DFT results

When orthorhombic Co2S (space group Cmcm, #63) (pressurized to 6 GPa) is calculated with vdW-DF2, the electronic DOS in a window of about ±0.2 eV centered on the Fermi energy is 1.138 states/eV per atom. We ran rev-vdW-DF2 on Sb2Te3 (space group R-3m) and found that its electronic DOS in a window of about ±0.2 eV centered on the Fermi energy is 0.273 states/eV per atom. We ran PBEsol on orthorhombic TiRhCoCu (space group Pmmm, #47) and found that its electronic DOS in a window of about ±0.2 eV centered on the Fermi energy is 0.774 states/eV per atom, its Fermi velocity averaged over the Fermi surface is 2.447 10⁵ m/s, its spin polarisation in the vicinity of the Fermi level is -68.39 %, its largest local spin magnetic moment μ_spin is 0.681 Bohr magnetons, its MCA energy (positive for easy-axis anisotropy) is 0.035 meV per atom and its MCA energy density (+ easy axis, − easy plane) is 0.452 MJ/m³. We ran PBEsol on rhombohedral RuPt3GeSi3 (space group R3, #146) and found that its electronic DOS in a window of about ±0.2 eV centered on the Fermi energy is 0.389 states/eV per atom. When TaCo2Ni (space group I-4m2) (+1.5% shear strain between [100] and [001]) is calculated with PBEsol, the electronic DOS in a window of about ±0.2 eV centered on the Fermi energy is 0.819 states/eV per atom, the Fermi velocity averaged over the Fermi surface is 2.307 10⁵ m/s, the spin polarisation in the vicinity of the Fermi level is -45.89 %, the largest local spin magnetic moment μ_spin is 0.899 Bohr magnetons, the total energy per atom referenced to zero strain is 1.235 meV per atom and the shear stress τ is 2.228 GPa. We ran MS2 on B19 TiAu martensite and found that its electronic DOS in a window of about ±0.2 eV centered on the Fermi energy is 0.794 states/eV per atom, its Fermi velocity averaged over the Fermi surface is 3.477 10⁵ m/s, its spin polarisation in the vicinity of the Fermi level is 10.71 % and its largest local spin magnetic moment μ_spin is 0.902 Bohr magnetons. In the lab, it shows an ordered moment of 0.15 μB (orthorhombic Pmma, for Ti, neutron diffraction). We ran r²SCAN on Au3Ni4In2 (space group C2/m) and found that its electronic DOS in a window of about ±0.2 eV centered on the Fermi energy is 0.496 states/eV per atom. We ran PBEsol on trigonal ordered YAs0.5Sb0.5 (space group P3m1, #156) (pressurized to 6 GPa) and found that its electronic DOS in a window of about ±0.2 eV centered on the Fermi energy is 0.195 states/eV per atom. We ran PBEsol on orthorhombic SrIrNi (space group Imma, #74) (uniaxial strain ∥ [100]: -1.6%) and found that its electronic DOS in a window of about ±0.2 eV centered on the Fermi energy is 0.671 states/eV per atom, its total energy per atom referenced to zero strain is 2.150 meV per atom and its σ (uniaxial, tension positive) is -2.823 GPa. We ran LAK on tetragonal V2MnAl (space group P4_2/mmc, #131) (using the V2MoAl cell parameters) and found that its electronic DOS in a window of about ±0.2 eV centered on the Fermi energy is 0.587 states/eV per atom. When orthorhombic RhPd3 (space group Pmmn, #59) is calculated with r²SCAN, the electronic DOS in a window of about ±0.2 eV centered on the Fermi energy is 0.938 states/eV per atom, the spin polarisation in the vicinity of the Fermi level is -73.12 % and the largest local spin magnetic moment μ_spin is 1.473 Bohr magnetons. When monoclinic La4AgAuPb4 (space group Cm, #8) is calculated with PBEsol, the electronic DOS in a window of about ±0.2 eV centered on the Fermi energy is 0.781 states/eV per atom. When cubic V6NiPd (space group Pm-3, #200) is calculated with SCAN, the electronic DOS in a window of about ±0.2 eV centered on the Fermi energy is 1.395 states/eV per atom. When orthorhombic AgGe2As3 (space group Imm2, #44) is calculated with r²SCAN, the electronic DOS in a window of about ±0.2 eV centered on the Fermi energy is 0.126 states/eV per atom. When Co2MnPd (space group P4/nmm) is calculated with HSE06, the electronic DOS in a window of about ±0.2 eV centered on the Fermi energy is 0.305 states/eV per atom, the spin polarisation in the vicinity of the Fermi level is -40.29 % and the largest local spin magnetic moment μ_spin is 3.469 Bohr magnetons. We ran N12 on tetragonal Mg5NiIn (space group P4/mmm, #123) and found that its electronic DOS in a window of about ±0.2 eV centered on the Fermi energy is 0.381 states/eV per atom. We ran BLYP on FeCu2Ga (space group Fm-3m) (at 6 GPa) and found that its electronic DOS in a window of about ±0.2 eV centered on the Fermi energy is 0.987 states/eV per atom, its Fermi velocity averaged over the Fermi surface is 2.799 10⁵ m/s, its spin polarisation in the vicinity of the Fermi level is -71.12 % and its largest local spin magnetic moment μ_spin is 2.741 Bohr magnetons. We ran PBEsol on Nb2W3Ni (space group C2) (at 8 GPa) and found that its electronic DOS in a window of about ±0.2 eV centered on the Fermi energy is 0.948 states/eV per atom. We ran LAK on TaPt4Al5 (space group P4/mmm) and found that its electronic DOS in a window of about ±0.2 eV centered on the Fermi energy is 0.373 states/eV per atom. We ran PBEsol on tetragonal Rh5GaAs (space group P4/mmm, #123) (using the Pt5GaAs cell parameters) and found that its electronic DOS in a window of about ±0.2 eV centered on the Fermi energy is 1.213 states/eV per atom. We ran HSE06 on tetragonal NbPd2Al (space group P4/mmm, #123) and found that its electronic DOS in a window of about ±0.2 eV centered on the Fermi energy is 0.430 states/eV per atom and its Fermi velocity averaged over the Fermi surface is 7.276 10⁵ m/s. When cubic NbWMo2 (space group Fm-3m, #225) is calculated with r²SCAN, the electronic DOS in a window of about ±0.2 eV centered on the Fermi energy is 0.468 states/eV per atom and the Fermi velocity averaged over the Fermi surface is 7.325 10⁵ m/s. We ran HSE06 on PtAg3 (space group Pm-3m) and found that its electronic DOS in a window of about ±0.2 eV centered on the Fermi energy is 0.220 states/eV per atom, its Fermi velocity averaged over the Fermi surface is 10.51 10⁵ m/s, its shear modulus (VRH average) is 39.66 GPa, its modulus of elasticity (Hill average) is 107.5 GPa, its relative total energy (I4/mmm phase taken as zero) is -6.16 meV per atom and its Poisson's ratio ν_H in the Hill approximation is 0.355. We ran r²SCAN on tetragonal Ti2ReIr2CoAl2 (space group P-4m2, #115) and found that its electronic DOS in a window of about ±0.2 eV centered on the Fermi energy is 0.372 states/eV per atom, its spin polarisation in the vicinity of the Fermi level is 16.71 %, its shear modulus (VRH average) is 116.7 GPa, its modulus of elasticity (Hill average) is 298.2 GPa, its C11 is 396.3 GPa and its C12 is 111.5 GPa.